Simulation summary

ordered Ga0.5Al0.5P [Cm, #8] / DFT (PBEsol) / average Ga-site bond length (4 nearest neighbors) 2.359 Å
InGaBi2 [R3m], +0.8% biaxial strain in the (0001) plane / DFT-LDA / D(E) averaged from about 0.2 eV below to about 0.2 eV above EF 0.125 states/eV per atom / E_strain 0.976 meV atom⁻¹ / average in-plane normal stress (+ tensile, − compressive) 0.608 GPa
Fe6PdNi [P4/mmm] / DFT (PBEsol) / D(E) averaged from about 0.2 eV below to about 0.2 eV above EF 0.942 states/eV per atom / DOS spin polarization near EF -63.37 % / maximum local spin moment 2.732 Bohr magnetons
ordered Cd0.5Zn0.5Te [Pmm2, #25], +1% (001) biaxial strain / DFT (PBEsol) / electron effective mass m* 0.06 m₀
L12 CuAu3 / EAM (force field) / softest optical mode frequency at q = 0 (negative if unstable) 83.38 cm-1
Mn2ZrGeO6 [R3, #146] / DFT (PBEsol) / formation energy -2.09 eV per atom
MoCo9 [P-6m2, #187], +1.6% (0001) biaxial strain / revPBE / D(E) averaged from about 0.2 eV below to about 0.2 eV above EF 0.943 states/eV per atom / DOS spin polarization near EF -48.08 % / maximum local spin moment 1.652 Bohr magnetons
Mg6O5S [P2/m], -1.5% uniaxial strain along [010] / HSE06@PBE / computed minimum direct band gap 3.051 eV
Zn2TiSnO6 [C2/m, #12] / MACE-MPA-0 (machine-learned potential) (remark: without LO-TO splitting) / highest phonon wavenumber at q = 0 (without LO–TO splitting) 704 cm-1
MgZnCu [Imma, #74] / SevenNet-l3i5 (machine-learned potential) / volume per atom 15.4 Å³/atom
HfTa3 [Cmmm, #65], +1.5% uniaxial strain parallel to [001] / DFT (PBEsol) / first-shell Ta bond distance (max.) 3.444 Å / average Poisson strain -0.487 %
rutile GeO2 [P4_2/mnm, #136] / DFT (PBEsol) / volume per atom 9.4 Å³/atom [measured: volume = 9.21 Å³/atom (diffraction)]